Computed values

[PBE+D3(BJ)] ZrSSe [P3m1, no. 156]: computed electronic band gap = 0.4 eV [observed: ZrSSe (alloy, P-3m1): band gap 1.32 eV (optical absorption)]
[r2SCAN] ordered In0.25Al0.75N [P3m1, no. 156]: computed electronic band gap = 1.9 eV
[PBE] ordered InGa0.5Al1.5PN2 [P1, no. 1]: computed electronic band gap = 1.4 eV
[PBEsol] ordered In0.75Ga0.25AlO3 [R3, no. 146], P = 20 GPa: computed electronic band gap = 3.1 eV
[PBEsol] Mg8S5Se3 [P3m1]: computed electronic band gap = 2.6 eV
[PBE] GaS [R3m, no. 160], +3.6% uniaxial deformation along [0001]: computed electronic band gap = 1.8 eV [observed: GaS (3-layer polytype, R3m): band gap 2.53 eV (nanostructure, optical)]
[GW (G₀W₀@PBE)] YAlO3 [R-3c, no. 167]: computed electronic band gap = 7.2 eV
[HSE06@PBE] Ga7AlP8 [P-4m2], +1.2% biaxial strain in the (001) plane: computed electronic band gap = 2.0 eV
[PBE] YHF [F-43m, no. 216], P = 8 GPa: computed electronic band gap = 0.0 eV
[PBEsol] RuNiAl2 [Pmmm], P4/mmm order with 33% unlike pairs: computed electronic band gap = 0.0 eV
[PBE] zinc blende AlP: computed electronic band gap = 1.6 eV [observed: band gap 2.45 eV (300 K, indirect)]
[PBE] CdGeS2 [I4/mcm], +2.4% biaxial strain in the (001) plane: computed electronic band gap = 0.0 eV
[PBEsol] BaAg2SnSe4 [I222, no. 23], +1.5% uniaxial deformation along [001]: computed electronic band gap = 0.0 eV [observed: unstrained BaAg2SnSe4 (orthorhombic, I222): band gap 1.42 eV]
[B3LYP+D3(BJ)] HfGeTi2O8 [Pmm2, no. 25], cell parameters taken from HfZrTi2O8: computed electronic band gap = 2.9 eV
[HSE06] Ba2TiSnO6 [P4/mmm], +4.5% biaxial strain in the (001) plane: computed electronic band gap = 2.5 eV
[PBE] BiInO3 [R-3, no. 148]: computed electronic band gap = 1.6 eV
[vdW-DF-cx] Cu3GeO4 [Cm, no. 8], cell parameters taken from Sn3GeO4: computed electronic band gap = 0.0 eV
[revPBE] hcp Nb [P63/mmc, no. 194]: computed electronic band gap = 0.0 eV [observed: Nb (Im-3m): band gap 0 eV (a metal, no gap)]
[r2SCAN] GeSe2 [Pa-3]: computed electronic band gap = 0.0 eV [observed: GeSe2 (amorphous): optical gap 2.25 eV]
[WC] K2CaH2Cl2 [P4/mmm, no. 123]: computed electronic band gap = 3.4 eV
[HSE06@PBE] InY3Al2N6 [P3m1, no. 156]: computed electronic band gap = 2.1 eV
[r2SCAN] MgAl2As2 [R-3m, no. 166] (remark: doubtful: so small a gap may close between the k-points): computed electronic band gap = 0.1 eV
[r2SCAN] GeSb2Se2Te2, free-standing 2D crystal, ε_biax = +1.2% in plane (remark: doubtful: the k-points may have missed a band edge, or a crossing of bands): computed electronic band gap = 0.5 eV
[HSE06] ordered Si0.5Sn0.5 [P63mc, no. 186]: computed electronic band gap = 0.8 eV